CoNi2Al4 (R-3m, rhombohedral) by MACE-MPA-0 (machine-learned potential) → mean atomic volume 13 Å³ per atom
BeHg3Te4 (Amm2, orthorhombic) by r2SCAN → mean atomic volume 32 Å³ per atom
SrCuTaS4 (P21/m, monoclinic) by r2SCAN → mean atomic volume 26 Å³ per atom
Ruddlesden-Popper Sr2SnO4 (I4/mmm, tetragonal) by HSE06 → mean atomic volume 15 Å³ per atom
SrAuAg (P-6m2, hexagonal) by LDA → mean atomic volume 24 Å³ per atom
Sc2ZrCoCu2Al3 (Amm2, orthorhombic) by PET-OMat-S (machine-learned potential) → mean atomic volume 16 Å³ per atom
zircon-type YAsO4 (I41/amd, tetragonal) by WC → mean atomic volume 13 Å³ per atom; vs measured: volume 12.40 Å³/atom (diffraction)
ZrMn3In6 (Pm, monoclinic) by HSE06 → mean atomic volume 21 Å³ per atom